Simulation summary

Calculations on monoclinic Cu<sub>3</sub>Bi<sub>2</sub>YO<sub>6</sub> (C2/m) with DFT-r2SCAN yield a theoretical smallest direct gap of 1.906 eV.
Calculations on C2H12B2N2 (P21/c) (at 2 GPa) with rVV10 yield a theoretical smallest direct gap of 6.271 eV.
With DD-RSH-CAM, we obtain for monoclinic C<sub>4</sub>H<sub>2</sub>N<sub>4</sub>S<sub>4</sub> (C2/c) (at 4.5 GPa) a theoretical smallest direct gap of 5.244 eV.
Calculations on hexagonal SnKAs (P6<sub>3</sub>mc) with HSE06@PBE yield a theoretical smallest direct gap of 0.663 eV.
With rev-vdW-DF2, we obtain for triclinic C<sub>7</sub>H<sub>8</sub>O<sub>2</sub>Te (P-1) (-1.5% uniaxial strain along [010]) a theoretical smallest direct gap of 2.097 eV.
Calculations on rhombohedral CdSiO<sub>3</sub> (R-3) with DFT-HSE06 yield a theoretical smallest direct gap of 4.286 eV. Experiment gives CdSiO3 (P21/c) a band gap of 5.1 eV (powder, 10 K, synchrotron UV-VUV luminescence excitation edge).
With DFT-HSE06, we obtain for beta-SnS (Cmcm) (+2% biaxial strain in the (001) plane) a theoretical smallest direct gap of 1.243 eV, an energy relative to the unstrained cell of 3.208 meV/atom and a mean in-plane stress, positive in tension of 0.971 GPa. In the lab, unstrained SnS (Pnma) shows a smallest direct gap of 1.23 eV (20 K, photoreflectance).
Calculations on K5PdAgO2 (P4/mmm) (-1% uniaxial strain along [001]) with DFT (LDA) (remark: doubtful: the gap is so narrow that the bands may be crossed or inverted) yield a theoretical smallest direct gap of 0.117 eV.
Calculations on monoclinic PbCs<sub>2</sub>F<sub>2</sub>Br<sub>4</sub> (C2/m) (on the lattice of Cs2SnF2Br4) with DFT-PBEsol yield a theoretical smallest direct gap of 0.957 eV.
With HSE06+D3, we obtain for W2HfS5Te (Cm) a theoretical smallest direct gap of 0.865 eV.
With HSE06+D3, we obtain for triclinic C<sub>5</sub>H<sub>10</sub>N<sub>2</sub>O<sub>7</sub>P<sub>2</sub> (P-1) a theoretical smallest direct gap of 6.270 eV.
Calculations on double perovskite ZnUBa<sub>2</sub>O<sub>6</sub> (+4.5% biaxial strain in the (001) plane, other dimensions held) with DFT-HSE06 yield a theoretical smallest direct gap of 3.617 eV.
Calculations on cubic BiInCs<sub>2</sub>I<sub>6</sub> (Fm-3m) (+1.5% biaxial strain in the (111) plane) with DFT-HSE06 yield a theoretical smallest direct gap of 1.031 eV, an energy relative to the unstrained cell of 0.969 meV/atom and a mean in-plane stress, positive in tension of 0.195 GPa.
Calculations on trigonal Pb<sub>3</sub>Se<sub>2</sub>Te (P31m) with DFT-HSE06 yield a theoretical smallest direct gap of 1.629 eV.
Calculations on monoclinic BiSc<sub>2</sub>SbSe<sub>6</sub> (Cm) with HSE06+D3(BJ) yield a theoretical smallest direct gap of 1.344 eV and a hole mass (harmonic mean over directions) of 0.691 m_e.
With DFT-r2SCAN, we obtain for tetragonal AlInAuCuTe<sub>4</sub> (I-4) (+1.6% biaxial strain in the (110) plane, other dimensions held) a theoretical smallest direct gap of 0.163 eV.